When Pt2Si (I4/mmm) at ambient pressure is measured, the density is 16.268 g/cm³ (X-ray). When Pt2Si (tetragonal, I4/mmm) at ambient pressure is measured, a = 3.93, c = 5.91 Å. At the PBEsol level, tetragonal diplatinum silicide (under 6 GPa pressure) shows an a-axis lattice constant of 3.903 Å, a c of 5.879 Å, a density of 15.51 g/cc, a mean nearest-neighbour distance of 2.443 Å, a shortest center-to-vertex distance in the Pt coordination polyhedron of 2.443 Å and a d_max from Pt to its first coordination shell of 2.940 Å.

At the PBEsol level, blue gold (In2Au) (-2% (001) biaxial strain) shows a mean density of states in a window of roughly ±0.2 eV centred on E_F of 0.338 states/eV per atom, a mean magnitude of the group velocity on the Fermi surface of 11.41 10⁵ m/s, an orientationally averaged unscreened plasma frequency of 7.424 eV, an in-plane Drude plasma frequency of 7.288 eV, an ω_p ∥ c of 7.690 eV and a product of resistivity and electron mean free path, averaged over directions of 11.21 10⁻¹⁶ Ω m².

According to r²SCAN, tetragonal SrLa intermetallic in P4/mmm has a computed band gap E_g of 0.00 eV.

At the PBEsol level, zinc-blende tantalum mononitride in F-43m shows a mean density of states in a window of roughly ±0.2 eV centred on E_F of 0.647 states/eV per atom, a mean magnitude of the group velocity on the Fermi surface of 4.094 10⁵ m/s, an orientationally averaged unscreened plasma frequency of 5.050 eV, a product of resistivity and electron mean free path, averaged over directions of 8.799 10⁻¹⁶ Ω m² and a total energy with respect to the WC structure type of 546.5 meV per atom.

In the lab, ZnGa2O4 (Fd-3m) shows a thermal conductivity of 19.46 W/(m K) (polycrystal, 295 K). According to PBEsol, spinel zinc gallate in Fd-3m has a lowest Γ-point phonon frequency excluding acoustic modes (imaginary reported as negative) of 127.1 cm⁻¹, a Tr(κ_L)/3 at 300 K of 22.36 W m-1 K-1 and an average lattice thermal conductivity of the isotopically pure crystal at 300 K of 22.71 W m-1 K-1.

At the PET-MAD-S 1.6 (machine-learned potential) level, trigonal Al2GaNP2 in P3m1 shows a bulk modulus of 100 GPa.

Measurements on Na (Im-3m) find a shear modulus of 1.7 GPa (295 K, acoustic), a Young's modulus of 6.8 GPa (bcc, 298 K), a C11 of 7.3 GPa (300 K), a C12 of 6.1 GPa (bcc, single crystal, 298 K), a C44 of 4.2 GPa (bcc) and a Poisson's ratio of 0.34. At the PET-OMAD-S (machine-learned potential) level, cubic sodium (Na) in Im-3m shows an arithmetic mean of the Voigt and Reuss shear moduli of 2.15 GPa, a Hill Young's modulus E_H of 5.93 GPa, an elastic constant C11 of 8.31 GPa, an elastic constant C12 of 7.85 GPa, an elastic constant C44 of 6.13 GPa and a Poisson's ratio from the Hill-averaged bulk and shear moduli of 0.377.

At the LDA (VWN) level, rhombohedral ordered Ta0.4Nb0.6 in R-3m (constrained to the Ta2Mo3 lattice) shows a mean density of states in a window of roughly ±0.2 eV centred on E_F of 1.206 states/eV per atom.

According to PET-OMAD-S (machine-learned potential), tetragonal RuCuNb2 intermetallic in P4/mmm has a formation energy from the elements of 0.00 eV atom⁻¹.

When unstrained CdSe (P63mc) is measured, the hole mass is 0.6 m_e (density-of-states). According to GLLB-SC, zinc-blende cadmium selenide in F-43m (-0.5% (001) biaxial strain) has a hole conductivity effective mass (directional harmonic mean) of 0.238 m_0.

According to PBE+SOC, Cu4Br3Cl in P-43m (remark: doubtful: it includes the strain energy of another functional's geometry) has a ΔH_mix relative to CuBr (F-43m) and CuCl (F-43m) of 2.356 meV per atom.

At the HSE06@PBE level, rhombohedral AlBN2 in R3m ((0001) biaxial strain, ε_∥ = +1.6%, ε_⊥ = 0) shows a computed band gap E_g of 4.50 eV.

Experimentally, SrCu2Si2 (I4/mmm) has a volume of 17.64 Å³/atom (diffraction). At the PET-OMAD-S (machine-learned potential) level, tetragonal strontium copper silicide SrCu2Si2 in I4/mmm shows a mean atomic volume of 16.8 A^3/atom.

At the r²SCAN level, hexagonal ordered Ti0.5Zr0.5N in P-6m2 shows a bulk resistivity at room temperature of 20.5 micro-ohm cm.

At the PBE+D3(BJ) level, cubic ordered K0.75Li0.25I in Pm-3m shows a bulk modulus of 14 GPa.

According to PBEsol0, tetragonal ordered AlAs0.5P0.5 in P-4m2 (remark: doubtful: it includes the strain energy of another functional's geometry) has a ΔH_mix relative to AlP (F-43m) and AlAs (F-43m) of 8.374 meV per atom.

According to PET-OMat-S (machine-learned potential), orthorhombic TiMoCu2 intermetallic in Pmmm has a formation energy from the elements of 0.07 eV atom⁻¹.

As measured, GaP (F-43m) at ambient pressure has a smallest direct gap of 2.88 eV (0 K, optical absorption). According to HSE06@PBE, gallium(III) phosphide (GaP) (under 0.5 GPa pressure) has a computed smallest direct gap of 2.844 eV.

According to SevenNet-0 (machine-learned potential), tetragonal ordered Hf0.5Zr0.5N in P4/nmm has an arithmetic mean of the Voigt and Reuss shear moduli of 92.46 GPa, a Hill Young's modulus E_H of 248.9 GPa, an elastic constant C11 of 388.0 GPa, an elastic constant C12 of 240.3 GPa, an elastic constant C13 of 195.8 GPa and an elastic constant C33 of 386.3 GPa.

According to r²SCAN, tetragonal NiAgIr2 intermetallic in P4/mmm (constrained to the NiAgCu2 lattice) has a mean density of states in a window of roughly ±0.2 eV centred on E_F of 1.180 states/eV per atom, a largest local magnetic moment (spin contribution) of 0.001 Bohr magnetons, an orientationally averaged unscreened plasma frequency of 7.336 eV, an in-plane Drude plasma frequency of 7.581 eV, an ω_p ∥ c of 6.821 eV and a product of resistivity and electron mean free path, averaged over directions of 4.788 10⁻¹⁶ Ω m².

At the GW (G0W0@PBE) level, trigonal AlBNP in P3m1 (under 2 GPa pressure) shows a computed band gap E_g of 2.05 eV.

Experiment gives YVO4 (I41/amd) a volume of 13.28 Å³/atom (diffraction). At the PBEsol level, zircon-type yttrium orthovanadate shows a mean atomic volume of 13.2 A^3/atom.

When CsCdBr3 (P63/mmc) is measured, the optical gap is 4.1 eV (experimental value quoted from earlier work). According to PW91, cubic perovskite caesium cadmium bromide has a computed band gap E_g of 0.66 eV.

According to PBEsol, zinc-blende SiGe in F-43m (-1.5% biaxial strain in the (001) plane, other dimensions held) has a CBM effective mass of 0.26 m_0.